LDA (VWN) run on LiMgAuSn (space group F-43m) finished: calculated band gap = 0.0 eV
GGA-PBE run on wurtzite GaN (space group P63mc) finished: lowest optical phonon at the zone centre (negative if imaginary) = 137.5 cm⁻¹, mean electronic relative permittivity = 6.002, long-wavelength refractive index (mean over directions) = 2.450; vs expt.: electronic permittivity 5.35 (hexagonal, 298 K), refractive index 2.33 (wurtzite, visible range)
GGA-PBE run on Sr2HfSnO6 (space group C2/m, no. 12), under biaxial strain of +1% in the (001) plane finished: volume = 14 Å³/atom
MACE-MPA-0 (machine-learned potential) run on CuCdSn2O4 (space group Amm2, no. 38) (remark: doubtful: it relaxed to a cell whose proportions differ from the given one's by over 8%) finished: lowest optical phonon at the zone centre (negative if imaginary) = -38.45 cm⁻¹
GGA-PBEsol run on fcc Pt finished: lattice constant a = 3.916 Å, density = 21.57 g/cm³, mean distance to the nearest neighbour = 2.769 Å, shortest distance from Pt to another atom = 2.769 Å; vs expt.: a = 3.924 Å (fcc, 298 K), density 21.45 g/cm³ (native platinum)
MACE-MPA-0 (machine-learned potential) run on ordered Ta0.5Nb0.5MoCo4 (space group P3m1, no. 156) finished: formation energy = -0.1 eV/atom
GGA-PBEsol run on ordered CoGe0.25Si0.75 (space group R3, no. 146), under biaxial strain of +1.5% in the (0001) plane finished: volume = 11 Å³/atom
HSE06@PBE run on WMo2S6, ultrathin sheet, biaxial in-plane strain ε = +2.4% finished: calculated smallest direct gap = 2.129 eV
GGA-PBE run on ferroelectric LiTaO3 (space group R3c) finished: lattice constant a = 5.192 Å, lattice constant c = 13.92 Å, density = 7.232 g/cm³, mean distance to the nearest neighbour = 1.952 Å; vs expt.: a = 5.154, c = 13.783 Å (single crystal), density 7.45 g/cm³ (trigonal, single crystal, 298 K)
r2SCAN+rVV10 run on PbHgS2 (space group R3m) finished: formation energy = -0.4 eV/atom
r²SCAN run on Zr2TiGeO8 (space group Cm, no. 8) finished: volume = 13 Å³/atom
GGA-PBE run on sinoite (Si2N2O), ε_[001] = -0.5%, uniaxial finished: lowest optical phonon at the zone centre (negative if imaginary) = 177.9 cm⁻¹, mean electronic relative permittivity = 3.363, long-wavelength refractive index (mean over directions) = 1.834; vs expt.: unstrained Si2N2O (sinoite, Cmc21): refractive index 1.85 (at 589 nm, greatest principal value)
GGA-PBE run on InGaO3 (space group R32, no. 155) finished: lowest optical phonon at the zone centre (negative if imaginary) = 123.4 cm⁻¹, mean electronic relative permittivity = 4.925, long-wavelength refractive index (mean over directions) = 2.219
GGA-PBE run on Cd6SSe2Te3 (space group Cm) (remark: doubtful: the gap is so narrow that the bands may be inverted) finished: mean electron effective mass = 0.05 m_e
GGA-PBE run on Sr2BiTaO6 (space group Pmm2, no. 25) finished: mean electron effective mass = 2.15 m_e
rev-vdW-DF2 run on HfZrCN (space group P2/m, no. 10) finished: density of states within about 0.2 eV of the Fermi level = 0.253 states/eV per atom
r²SCAN run on Ni4GeSn (space group P-6m2), at 7.5 GPa finished: density of states within about 0.2 eV of the Fermi level = 0.562 states/eV per atom
MACE-MPA-0+D3(BJ) (machine-learned potential) run on TaNb3Sb4 (space group Pmm2) finished: volume = 21 Å³/atom
PET-OMAD-S+D3(BJ) (machine-learned potential) run on rock-salt NaI, under biaxial strain of +1% in the (111) plane finished: volume = 31 Å³/atom; vs expt.: unstrained NaI (Fm-3m): volume 33.90 Å³/atom (diffraction)
SevenNet-0+D3(BJ) (machine-learned potential) run on ordered In0.5Ga0.5S (space group R3m, no. 160) finished: formation energy = -0.6 eV/atom
GGA-PBE run on GeV2Te4 (space group I-4m2), on the lattice of GeSb2Te4 finished: net magnetic moment = 0.6 μB/atom
GGA-PBEsol run on Mn2Fe2Co10NiPd (space group I4/mmm), +2% biaxial strain in the (001) plane, other dimensions held (remark: doubtful) finished: energy relative to the unstrained cell = 11.30 meV/atom
GGA-PBEsol run on low quartz (SiO2), ε_[1-100] = +1.5%, uniaxial finished: energy relative to the unstrained cell = 0.363 meV/atom, uniaxial stress, positive in tension = 0.982 GPa
GGA-PBE run on Ca2PbMnO6 (space group I4/m) (remark: doubtful) finished: mean electron effective mass = 0.36 m_e